| crystal | symmetry | experimental value | theory | average volume per atom [Å³/atom] |
|---|---|---|---|---|
| Ga4 Lu1 Mo2 | I4/mmm | - | r2SCAN | 16 |
| η-Ta2N3 | Pnma | - | r2SCAN | 10 |
| Rb3In2P3 | P-62m | - | r2SCAN+rVV10 | 32 |
| Mn2 S3 Sn1 | P-3m1 | - | r2SCAN+rVV10 | 19 |
| 12R-PbI2 | R-3m | volume 41.84 Å³/atom (diffraction) | rev-vdW-DF2 | 43 |
| suredaite (PbSnS₃) | - | - | HSE06+D3 | 22 |
| Cl1 In1 | Fm-3m | Cl1 In1 (P213): volume 29.56 Å³/atom (diffraction) | optB86b-vdW | 32 |
| Be1 Na1 Sb1 | P6₃/mmc | volume 23.10 Å³/atom (diffraction) | r2SCAN | 23 |